Simulation summary

Compound, Space group, System, Method, Remark, Result, expt.
ZrSn2O4, P21/c, -, HSE06, -, average volume per atom 17.4 Å³ per atom, -
ZnGa2GeP4, I-42m, -, r2SCAN, -, theoretical VBM–CBM gap 1.57 eV, -
Ti2Ru2Rh2Al3, I4/mmm, "(001) surface, slab: large", r2SCAN, -, H2O adsorption energy (r2SCAN) -0.71 eV; NH3 adsorption energy (r2SCAN) -1.04 eV; adsorption energy of H2O relative to that of NH3 at the r²SCAN level 0.33 eV, -
CdSiAs2 (cadmium silicon diarsenide), "Pca2_1, orthorhombic", -, derived from a search for surface states (r2SCAN), may differ on a face or cut of like energy, "semi-local surface gap normalised to the bulk value, E_g,surf/E_g,bulk 85 %", -
Zn2AsBr, Pna21, -, r2SCAN+rVV10, -, formation energy -0.48 eV per atom, -
Cs7NaPt4Br8Cl16, Cmm2, -, HSEsol, -, theoretical VBM–CBM gap 2.82 eV, -
CoNi3Pt8, P-3m1, -, r2SCAN, -, average volume per atom 14.2 Å³ per atom, -
SiB6CP6, "R3m, rhombohedral", -, r2SCAN+rVV10, -, density 3.01 g/cc; energy relative to competing phases 49 meV per atom; cohesive energy 5.54 eV per atom, -
AgCr2F7, "Imma, orthorhombic", -, r2SCAN, -, formation energy -2.71 eV per atom, -
SrMn2N4, I422, -, r2SCAN, -, max. atomic moment 0.98 μ_B; spontaneous magnetization 0.00 T; energy by which FM order is favored over the best competing order -92 meV per magnetic atom, -
RbLi3(O2)2, "C2/m, monoclinic", -, r2SCAN, -, incompressibility 28 GPa, -
Fe2NiPt2Cu, "Fdd2, orthorhombic", -, r2SCAN, -, magnetic moment per atom 1.27 μB/atom, -
Ge7Se12Cl4, P-4, (001) surface, r2SCAN+rVV10, -, semilocal IP 6.68 eV; semilocal EA 4.71 eV, -
Ba24ThZr2RuO32, "P4/mmm, tetragonal", -, r2SCAN, -, density 5.66 g/cc; cohesive energy 5.58 eV per atom, -
K2Mg2(SO4)3, P213, -, r2SCAN, -, modulus of rigidity 39 GPa; tensile modulus 96 GPa, -
Y5Bi4Se, "I4/m, tetragonal", -, r2SCAN+rVV10, 100% if the elements aren't told apart, area fraction of the dominant facet family in the Wulff shape 66 %, -
V4Pd2C3, "P-3m1, trigonal", -, r2SCAN, -, formation energy -0.51 eV per atom, -
GaAlO3, "R3c, rhombohedral", -, HSE06, -, theoretical minimum direct band gap 6.01 eV; density 5.33 g/cc; energy relative to competing phases 20 meV per atom, "GaAlO3 (alloy, R-3c): band gap = 6.45 eV (film, XPS energy-loss onset)"
wolframite indium orthoniobate, -, -, r2SCAN+rVV10, -, formation energy -2.56 eV per atom, -
Os3IrAlSi3, "R-3m, rhombohedral", -, r2SCAN, -, magnetic moment per atom 0.00 μB/atom, -
Tl2Zr4N3, "P-3m1, trigonal", -, r2SCAN, -, formation energy -1.29 eV per atom, -
L12 FePt3, Pm-3m, -, r2SCAN, -, max. atomic moment 3.61 μ_B; spontaneous magnetization 0.00 T; absolute value of the spin polarization at E_F 0.00 %; energy by which FM order is favored over the best competing order -36 meV per magnetic atom, "ordered moment = 3.3 μB (Cu3Au type, for Fe, atomically ordered, neutron diffraction); Fe0.25Pt0.75 (alloy, Fm-3m): saturation moment per atom = 0.94 μB (4.2 K, magnetization)"
NbMo6S8, "P1, triclinic", -, r2SCAN, -, max. atomic moment 0.51 μ_B; spontaneous magnetization 0.00 T; energy by which FM order is favored over the best competing order -5 meV per magnetic atom, -
PbBi2S4, "R-3m, rhombohedral", -, r2SCAN+rVV10, -, density 6.83 g/cc; energy relative to competing phases 27 meV per atom; cohesive energy 3.40 eV per atom, "PbBi2S4 (galenabismuthite, Pnma): density = 7.04 g/cm³ (298 K)"